DFT results

WMoSi4 (space group P4/mmm), -1% uniaxial strain along [110] / PET-OMat-S (machine-learned potential) / average volume per atom: 13.5 A^3/atom
Al4P3As (space group Cm) / PBE / average volume per atom: 21.5 A^3/atom
LaNbO4 (space group P-4m2) / PBE / average volume per atom: 12.8 A^3/atom; vs experiment: LaNbO4 (C2/c): volume = 13.95 Å³/atom (diffraction)
W3MoC4 (space group Imm2), +1.5% uniaxial strain along [100] / PBEsol / average volume per atom: 10.3 A^3/atom
chalcostibite CuSbS2 / PBE / average volume per atom: 21.3 A^3/atom; vs experiment: volume = 20.69 Å³/atom (diffraction)
Ca2Mn2N (space group P4/mmm), -0.5% biaxial strain in the (001) plane / CHGNet 0.3.0 (machine-learned potential) / average volume per atom: 19.3 A^3/atom
IrPt3Si4 (space group Pm) / MACE-MPA-0 (machine-learned potential) / average volume per atom: 15.0 A^3/atom
rock-salt PbSe, -1.6% uniaxial strain along [110] / LDA / average volume per atom: 26.9 A^3/atom; vs experiment: unstrained PbSe (Fm-3m): volume = 28.71 Å³/atom (diffraction)
Ta2WSi3C6 (space group P3m1) / PET-OMAD-S (machine-learned potential) / average volume per atom: 12.0 A^3/atom
Na2NbOsO6 (space group R-3) / PBEsol / average volume per atom: 11.6 A^3/atom
In3As2Sb (space group Cm), Cm order with 50% unlike pairs / r²SCAN / average volume per atom: 30.7 A^3/atom
Al5N2PAs2 (space group R3m) / PBE / average volume per atom: 17.4 A^3/atom
La3Sn (space group Pm-3m) / LDA / average volume per atom: 29.3 A^3/atom; vs experiment: volume = 33.65 Å³/atom (diffraction)
Ag2CuAl (space group P-6m2), at 4 GPa / EAM (force field) / average volume per atom: 15.3 A^3/atom
Sc3BPb (space group Pm-3m) / PBEsol / average volume per atom: 19.9 A^3/atom; vs experiment: volume = 19.75 Å³/atom (diffraction)
La2GaAlS6 (space group P4/mmm) / MACE-MPA-0 (machine-learned potential) / average volume per atom: 20.8 A^3/atom